crystal	symmetry	case	theory	remark	result	lab value
14H-SiC	P3m1	-0.8% biaxial strain in the (0001) plane	GFN1-xTB (tight binding)	-	volume 11 Å³/atom	unstrained SiC (P3m1): volume = 10.35 Å³/atom (diffraction)
La3YO6	Cm	+2% biaxial strain in the (001) plane	DFT (PBEsol)	doubtful	hole mass (harmonic mean over directions) 2.277 m_e	-
palmierite-type Sr3P2O8	-	(0001) plane strained biaxially by -0.8%	DFT-LDA	-	strain normal to the (0001) plane 0.469 %	-
Zr2NiAuIn	Cmmm	shear strain of +3.6% between the [001] and [010] directions	revPBE	-	density of states within about 0.2 eV of the Fermi level 0.629 states/eV per atom; energy relative to the unstrained cell 5.136 meV/atom; shear stress 2.389 GPa	-
LaYbAl2O6	P-3m1	lattice fixed to that of YYbAl2O6	HSE06 hybrid DFT	4f levels left out	calculated smallest direct gap 5.953 eV	-
In2Ga2N3As	Pm	uniaxially strained by +0.75% along [100]	DFT (PBE)	-	lattice constant a 5.908 Å; lattice constant b 3.572 Å; lattice constant c 6.283 Å; density 6.088 g/cm³; mean distance to the nearest neighbour 2.083 Å; shortest distance from N to its first shell of neighbours 1.959 Å	-
LiFeS2	C2/m	+3% biaxial strain in the (001) plane	PET-OMat-S (machine-learned potential)	-	energy relative to the unstrained cell 15.85 meV/atom; mean in-plane stress, positive in tension 5.725 GPa	-
Au2Cu2In3Sn	Pmm2	-1% biaxial strain in the (010) plane	DFT (PBE)	-	volume 20 Å³/atom	-
Ni2PtPd	Pmmm	-	SevenNet-0 (machine-learned potential)	-	volume 13 Å³/atom	-
2H-WSe2	-	-	vdW-DF-C09	-	hole mass (harmonic mean over directions) 0.843 m_e	WSe2 (monolayer, P63/mmc): hole mass = 0.45 m_e (monolayer, temperature dependence of Shubnikov-de Haas oscillation amplitude)
TmAgGe	P-62m	(0001) plane strained biaxially by -1.5%	DFT-LDA	-	strain normal to the (0001) plane 1.483 %	-
Pb3HfNb2O9	Cmmm	(001) plane strained biaxially by -1%	DFT (PBEsol)	-	density of states within about 0.4 eV of the Fermi level 0.312 states/eV per atom; energy relative to the unstrained cell 3.518 meV/atom; mean in-plane stress, positive in tension -4.103 GPa	-
ilmenite LiNbO3	-	-	vdW-DF-cx	-	lowest optical phonon at the zone centre (negative if imaginary) 172.4 cm⁻¹	-
PtNiSi2	Pmc21	-2.25% biaxial strain in the (001) plane	RPBE	doubtful: it includes the strain energy of another functional's geometry	energy relative to the unstrained cell 18.41 meV/atom	-
AuCu4In3	P-6m2	at 5 GPa	SevenNet-l3i5 (machine-learned potential)	-	volume 17 Å³/atom	-
La2FeScO6	P4/mmm	at 5 GPa	DFT (PBEsol)	-	magnetic moment 0.2 μB/atom	-
K4ZnP2	C222_1	(001) plane strained biaxially by +3%	HSE06@PBE	-	calculated smallest direct gap 1.668 eV	-
Cd3ZnSe4	Pm	uniaxially strained by +0.8% along [100]	r2SCAN meta-GGA	-	electron effective mass 0.10 m_e	-
SnSi2Ge3	C222	+2% biaxial strain in the (001) plane, other dimensions held	PET-OMat-S (machine-learned potential)	-	energy relative to the unstrained cell 8.060 meV/atom; mean in-plane stress, positive in tension 2.543 GPa	-
TaV3O8	Cmmm	-	DFT (PBEsol)	-	magnetic moment 0.3 μB/atom	-
Al3P2As	Imm2	-	PET-MAD-S 1.6 (machine-learned potential)	-	volume 21 Å³/atom	-
TaNbCN	P3m1	(0001) plane strained biaxially by +2.4%	PET-OMAD-S (machine-learned potential)	doubtful: it relaxed to a cell whose proportions differ from the given one's by over 8%	energy relative to the unstrained cell 12.08 meV/atom; mean in-plane stress, positive in tension 2.607 GPa	-
MoNbCN	P4/mmm	-	SevenNet-l3i5 (machine-learned potential)	-	formation energy -0.4 eV/atom	-
wurtzite CdS	P6_3mc	(0001) plane strained biaxially by +2.4%	DFT-LDA	-	volume 24 Å³/atom	unstrained CdS (P63mc): volume = 25.12 Å³/atom (diffraction)